formula  space group  case  theory  result  measured
orthorhombic strontium orthostannate (Sr2SnO4)  Cmce  under 2.5 GPa pressure  r²SCAN  volume 14.6 Å³/atom  -
Ca2HfVN4  P2/m  -  MACE-MPA-0 (machine-learned potential)  shear modulus (Hill average) 121.2 GPa; Young's modulus (Hill average) 294.3 GPa; Poisson's ratio (Hill average) 0.214; longitudinal speed of sound in a polycrystal 7.277 km/s; transverse speed of sound in a polycrystal 4.388 km/s; elastic Debye temperature 629.9 K  -
Mg2HfZrN4  P2/m  -  PET-OMat-S (machine-learned potential)  energy of formation -1.48 eV/atom  -
chalcopyrite CuGaS2  I-42d  -  GGA-PBEsol  volume 18.3 Å³/atom  volume = 18.72 Å³/atom (diffraction)
YInSi2O7  C2  -  HSE  highest zone-centre vibration of the computed cell 1090 cm⁻¹  -
rhombohedral bismuth  -  -  HSE  volume 36.0 Å³/atom  volume = 34.99 Å³/atom (4 K, diffraction)
monoclinic Ag3F7Zr  Cm  -  SevenNet-0 (machine-learned potential)  shear modulus (Hill average) 5.88 GPa; Young's modulus (Hill average) 16.23 GPa; Poisson's ratio (Hill average) 0.379; longitudinal speed of sound in a polycrystal 2.433 km/s; transverse speed of sound in a polycrystal 1.073 km/s; elastic Debye temperature 142.5 K  -
cubic Ba6GeO2Sn  Fm-3m  -  r²SCAN  density 5.451 g/cm³; mean distance to the nearest neighbour 2.936 Å; lattice constant a 10.85 Å; mean distance from Sn to its 12 nearest neighbours 3.835 Å; mean distance from Ge to its 12 nearest neighbours 3.835 Å  -